Computed values

Calculations on Ti2S2SeTe in P3m1 with PBE+D3(BJ) yield a volume per atom of 21 Å^3/atom. With LDA, we obtain for pilsenite (Bi₄Te₃) a volume per atom of 33 Å^3/atom. As measured, it has a volume of 34.22 Å³/atom (diffraction). With r2SCAN, we obtain for orthorhombic Fe₂PtPd in Cmmm (on the lattice of Fe2PtNi) a net magnetic moment μ of 1.7 Bohr magnetons per atom. With HSE06@PBE, we obtain for trigonal Al₈P₂As₃Sb₃ in P3m1 a computed minimum direct band gap of 0.835 eV.